Calculated properties

r²SCAN+rVV10 predicts that Be(NO$_3$)F in R32 has a mass density of 1.31 g/cm^3, an energy above the convex hull of competing phases of 52 meV/atom and a cohesive energy E$_c$ of 4.48 eV/atom.
r2SCAN meta-GGA predicts that the (100) face of PdGeF$_6$ in Fm$\bar{3}$m has a surface energy σ of 0.38 J/m².
r2SCAN meta-GGA predicts that CrRu$_2$ in Cmcm has a bulk modulus of 242 GPa.
HSE06 hybrid DFT gives Ba$_4$TiIr$_2$O$_{12}$ in P6$_3$mc a computed minimum vertical gap between the valence and conduction bands of 1.92 eV.
r2SCAN meta-GGA gives wurtzite-stannite Cu2CdGeS4 in Pmn21 a formation energy of -0.52 eV/atom.
r²SCAN+U predicts that Fe$_2$TiO$_4$ in P2/c has a mass density of 4.74 g/cm^3 and an energy above the convex hull of competing phases of 83 meV/atom. Measurements on Fe2TiO4 (ulvöspinel, inverse spinel, Fd-3m) find a density of 4.777 g/cm³ (298 K, X-ray density).
r²SCAN+U predicts that the (010) face of Zn$_2$MnO$_3$ in Cm has a surface energy σ of 1.11 J/m².
r²SCAN+rVV10 predicts that PtGeF8 in C2/c (no spin) has a computed band-gap energy of 2.17 eV.
r2SCAN meta-GGA gives SrCO$_3$ in P$\bar{6}$2m a computed minimum vertical gap between the valence and conduction bands of 4.69 eV.
r²SCAN+rVV10 predicts that ordered Ta$_{0.5}$Nb$_{0.5}$Sb in P2$_1$/m has a formation energy of -0.23 eV/atom.
r2SCAN meta-GGA gives Cu$_2$O(SeO$_4$) in C2/c a mass density of 5.14 g/cm^3, an energy above the convex hull of competing phases of 67 meV/atom and a cohesive energy E$_c$ of 3.71 eV/atom.
r2SCAN meta-GGA gives PbGe$_2$O$_6$ in P2$_1$2$_1$2 a shear elastic modulus of 100 GPa and a Young modulus of 258 GPa.
r²SCAN+rVV10 predicts that Rh$_3$V$_2$O$_{10}$ in P2$_1$/c has an atomic volume of 12.7 Å^3/atom.
r2SCAN meta-GGA predicts that Ta$_6$WBi in Pm$\bar{3}$ has an atomic volume of 18.5 Å^3/atom.
HSE06 hybrid DFT predicts that Bi$_2$MgO$_6$ in P4$_2$/mnm has a computed minimum vertical gap between the valence and conduction bands of 1.09 eV. Experiment gives Bi2MgO6 (P42/mnm) an optical gap of 1.8 eV (at an unstated temperature, on a degenerate n-type polycrystal).
r2SCAN meta-GGA gives Ga$_2$IrO$_6$ in C2 a shear elastic modulus of 89 GPa and a Young modulus of 232 GPa.
r2SCAN meta-GGA gives Tc$_2$ZnSi$_3$ in C2 a bulk modulus of 220 GPa.
r²SCAN+rVV10 predicts that SrScO$_2$ in P4/mmm has a net spin moment of 0.00 μB per atom.
r²SCAN+U predicts that NbVSiO5 in C2/c has a net spin moment of 0.25 μB per atom.
r²SCAN+U predicts that CuCo$_2$O$_3$ in P6$_3$mc has a bulk modulus of 152 GPa.
r2SCAN meta-GGA gives Cu$_2$Si$_5$ in R$\bar{3}$m (spin-paired calculation) a mass density of 3.62 g/cm^3, a cohesive energy E$_c$ of 4.42 eV/atom and a total density of states (TDOS) at E$_F$ of 0.104 per eV per atom.
r²SCAN+rVV10 predicts that CdAl2GeAs4 in I-4 has a computed minimum vertical gap between the valence and conduction bands of 0.76 eV.
r2SCAN meta-GGA predicts that HfFeCu2 in P-1 has a mass density of 10.96 g/cm^3, an energy above the convex hull of competing phases of 48 meV/atom, a cohesive energy E$_c$ of 4.85 eV/atom and a total density of states (TDOS) at E$_F$ of 0.56 per eV per atom.
r2SCAN meta-GGA predicts that Y$_6$CrGe in Pmc2$_1$ has a net spin moment of 0.33 μB per atom.
r2SCAN meta-GGA gives CrS in Fm$\bar{3}$m a shear elastic modulus of 54 GPa and a Young modulus of 137 GPa.
HSE06 hybrid DFT gives SnGeS$_3$ in Pnma a computed minimum vertical gap between the valence and conduction bands of 1.68 eV and a bandgap calculated with spin–orbit coupling (SOC) of 1.41 eV. Experiment gives SnGeS3 (P21/c) a band gap of 2.23 eV.
r²SCAN+rVV10 predicts that NbO(CO3) in P42/mnm has a formation energy of -1.89 eV/atom.
r2SCAN meta-GGA predicts that Ca2SiO4 in Pbam has a shear elastic modulus of 89 GPa and a Young modulus of 224 GPa. As measured, Ca2SiO4 (phase not stated) has a Young's modulus of 140 GPa.
r²SCAN+rVV10 predicts that La$_2$SnO$_5$ in P6$_3$/mmc has a computed minimum vertical gap between the valence and conduction bands of 1.96 eV.
HSE06 hybrid DFT predicts that La$_4$CuMn$_3$P$_3$O$_4$Te in Pmm2 has a computed band-gap energy of 1.19 eV.
r2SCAN meta-GGA predicts that LiMn$_4$Ru$_2$Pt$_4$Cu in P4/mmm has a net spin moment of 0.00 μB per atom.
r²SCAN+rVV10 gives Pt$_3$S$_2$ in Pmmm a formation energy of -0.39 eV/atom.